Computed values

At the SevenNet-l3i5 (machine-learned potential) level, CdMgSe2 (#123) (fixed CdMgS2 cell) (remark: without LO-TO splitting) shows a highest Γ-point phonon frequency of 226 cm^-1.
According to AM05, AgTa (#123) has a computed band-gap energy of 0.00 eV.
At the r²SCAN level, Br2Cl4Cs2Se (#139) shows a ρ_calc of 3.636 g/cc, a mean nearest-neighbour distance of 2.752 Å, an a of 7.570 Å, a cell length c of 10.30 Å and an average distance from the Se site to its 6 nearest neighbors of 2.482 Å.
At the r2SCAN+D3(BJ) level, CaMn2O8 (P-3m1) (remark: without LO-TO splitting) shows a highest Γ-point phonon frequency of 1020 cm^-1.
According to PET-MAD-S 1.6 (machine-learned potential), Al2La2Y (#65) (remark: doubtful: it relaxed to a cell whose proportions differ from the given one's by over 8%) has a lowest zone-center optical phonon frequency (negative if imaginary) of 71.62 cm^-1.
At the GGA-PBEsol level, Br2Cl3In3Na2 (#8) (remark: doubtful) shows an electron effective mass of 0.42 m0.
According to HSE, SrCu2SiS4 (I-42m) (+2.4% biaxial strain in the (001) plane) (remark: without LO-TO splitting) has a highest Γ-point phonon frequency of 522 cm^-1.
According to GGA-PBEsol, ilmenite CdSnO3 (R-3) (+2.4% biaxial strain in the (10-10) plane) has a lowest zone-center optical phonon frequency (negative if imaginary) of 93.99 cm^-1.
At the GGA-PBEsol level, O3SrTi (#148) shows a V/N of 13.1 Å^3/atom. When O3SrTi (Pm-3m) is measured, the volume is 11.91 Å³/atom (diffraction).
At the GGA-PBEsol level, AgLi2PS4 (#121) shows a compression modulus of 43 GPa.
According to r²SCAN, NaO (#194) (P = 4.5 GPa) has a computed band-gap energy of 2.67 eV.
According to r²SCAN, LaFeIrSi2 (I-4m2) (remark: without LO-TO splitting) has a highest Γ-point phonon frequency of 417 cm^-1.
According to HISS+SOC, GeLaRh (#187) has an electronic density of states near the Fermi level (within about 0.2 eV) of 0.663 states/eV per atom and an average electron speed at the Fermi level of 4.852 10⁵ m/s.
At the LDA level, Ca3Se2Te (P-3m1) shows an E_f of -1.95 eV/atom.
At the MACE-MPA-0 (machine-learned potential) level, Cd2Hg2STe4Zn (#8) shows a speed of sound (shear waves, polycrystal) of 1.539 km/s and a Debye temperature (elastic) of 159.9 K.
At the GGA-PBEsol level, CGaNbZr (#186) shows a phonon contribution to the basal-plane electrical resistivity at 300 K of 24.95 μΩ-cm, a 300 K lattice-scattering resistivity along c of 21.52 μΩ-cm, an e-ph coupling constant of 0.244 and an electronic MFP λe (T = 300 K) of 10.02 nm.
According to GGA-PBEsol, CuP3Si2 (#44) (P = 3 GPa) has a V/N of 17.2 Å^3/atom.
At the r²SCAN level, Al2GaZr (#139) (fixed ZrAl2Si cell) shows an electronic density of states near the Fermi level (within about 0.2 eV) of 0.271 states/eV per atom and an average electron speed at the Fermi level of 7.536 10⁵ m/s.
At the GW (G₀W₀@r2SCAN) level, MgTe (#136) (P = 1.5 GPa) shows a computed direct band gap of 4.197 eV. In the lab, MgTe (F-43m) at ambient pressure shows a band gap of 3.5 eV (quoted in the Experimental column of Table 1).
According to MACE-MPA-0+D3(BJ) (machine-learned potential), AlBa2BiO6 (#225) has a polycrystalline longitudinal sound velocity of 5.620 km/s, a speed of sound (shear waves, polycrystal) of 3.217 km/s and a Debye temperature (elastic) of 443.8 K.
At the LDA level, ClI5IrP3Rh2 (#8) shows a V/N of 23.7 Å^3/atom.
At the SOGGA level, Ga2Zr (#191) (shear strain of +3% between the [0001] and [11-20] directions) shows a lowest zone-center optical phonon frequency (negative if imaginary) of 42.46 cm^-1.
At the HSE level, Bi2O2S (P-3m1) (+2% biaxial strain in the (0001) plane) shows a V/N of 18.7 Å^3/atom.
According to r²SCAN, BrCsO6Pd (#149) (fixed CsPdO6I cell) (remark: without LO-TO splitting) has a highest Γ-point phonon frequency of 638 cm^-1.